formula & symmetry & case & theory & remark & result & experiment \\
\hline
Sc2Ni3Cu3 & R32 & - & MACE-MPA-0 (machine-learned potential) & - & bulk modulus 119 GPa & - \\
C3S8 & P-1 & under 4.5 GPa pressure & r2SCAN+D3(BJ) & - & maximum distance from C to its first-shell neighbors 1.719 angstrom; change in cell volume -16.84 % & - \\
Rb2GeBr2I2 & I4/mmm & +2% biaxial strain in (001), no Poisson relaxation & LAK & - & harmonic mean of the directional hole effective masses 0.279 mₑ; strain energy 4.202 meV/atom; average in-plane stress (σxx + σyy)/2 (tensile > 0) 0.809 GPa & - \\
Bi2O2Se & I4/mmm & strained +1.5% in shear between [001] and [100] & DFT-HSE06 & - & theoretical smallest valence-to-conduction band gap at the same k-point 2.181 eV; strain energy 0.146 meV/atom; τ_shear 0.169 GPa & - \\
LaSn & Pm-3m & - & MACE-MPA-0 (machine-learned potential) & without LO-TO splitting & highest optical phonon frequency at Γ 95 cm^-1 & - \\
PbSn2HgTe4 & Cmmm & - & DFT-r2SCAN & - & DOS within ~0.4 eV of EF 0.272 states/eV per atom; ΔE relative to the P2/m configuration 1.904 meV/atom & - \\
NbCo2 & P63/mmc & +1.6% equibiaxial strain in (0001) & HISS & doubtful: the cells may be in different spin or electronic states, so their differences needn't come from the stated change & DOS within ~0.4 eV of EF 0.373 states/eV per atom; spin polarization near EF 13.76 %; maximum site-projected spin moment 2.152 μ_B & - \\
La2PbI2 & R-3m & +1% biaxial strain in the (001) plane, other dimensions held & vdW-DF3-opt1 & - & electron effective mass 0.35 mₑ & - \\
CaCu5-type LaCo5 & - & - & DFT-PBEsol & - & heat of formation 0.01 eV per atom & - \\
TiPdAu & I4mm & -3% uniaxial strain along [110] & SOGGA & - & mean atomic volume 15.2 Å3/atom & - \\
Dy2CuO4 & I4/mmm & - & PBEsol+DMFT & - & largest screened d-shell local moment in the paramagnetic phase 0.237 μ_B; largest instantaneous d-shell moment m_inst 0.796 μ_B; QP mass enhancement 2.085 & - \\
SiGe3N4O2 & P1 & +4.5% equibiaxial strain in (001) & DFT-PBEsol & - & average in-plane stress (σxx + σyy)/2 (tensile > 0) 9.787 GPa & - \\
Li2Ta2SeTe3 & P3m1 & under 4 GPa pressure & TASK & doubtful & harmonic mean of the directional hole effective masses 0.650 mₑ & - \\
Pt2AuSn4 & R-3m & - & DFT-r2SCAN & - & heat of formation -0.42 eV per atom & - \\
Pb2CdO2I2 & C2/m & - & DFT (LDA) & - & mean atomic volume 24.0 Å3/atom & - \\
HfZrV2Se8 & P2/m & under 4 GPa pressure & rev-vdW-DF2 & - & DOS within ~0.4 eV of EF 0.511 states/eV per atom; spin polarization near EF 43.71 %; maximum site-projected spin moment 1.112 μ_B & - \\
3R β-CuCNS & - & - & DFT-PBEsol & - & optical transition energy (median) 5.022 eV & - \\
Sr4PBiO & I4mm & - & DFT-PBEsol & - & heat of formation -1.56 eV per atom & - \\
Ti3Sn & Cmcm & under 8 GPa pressure & DFT-r2SCAN & - & cell length a 5.617 angstrom; cell parameter along the b axis 10.30 angstrom; cell parameter along the c axis 4.651 angstrom; mass density 6.477 g cm⁻³; average distance from each atom to its closest neighbor 2.762 angstrom; minimum first-shell distance around Sn 2.808 angstrom & Ti3Sn (Cmcm): a = 5.87, b = 10.37, c = 4.76 Å (93 K, powder X-ray diffraction, on the paper's own axes); Ti3Sn (P63/mmc) at ambient pressure: density = 6 g/cm³ \\
K2MgBr2Cl2 & I4/mmm & - & DFT-HSE06 & - & theoretical smallest valence-to-conduction band gap at the same k-point 5.675 eV; harmonic mean of the directional hole effective masses 1.802 mₑ & - \\
In2Se5 & Cc & -2% uniaxial strain parallel to [100] & r2SCAN+D3(BJ) & - & electron effective mass 0.33 mₑ & - \\
W2MoTe6 & C2/m & - & SCAN & doubtful: it includes the strain energy of another functional's geometry & heat of formation -0.02 eV per atom & - \\
MgNiGaO4 & Imma & +0.5% equibiaxial strain in (100) & DFT-r2SCAN & - & mean atomic volume 9.9 Å3/atom & - \\
Mn5Mo2 & I4/mmm & - & DFT-HSE06 & - & DOS within ~0.2 eV of EF 0.577 states/eV per atom; spin polarization near EF -5.38 %; maximum site-projected spin moment 4.334 μ_B & - \\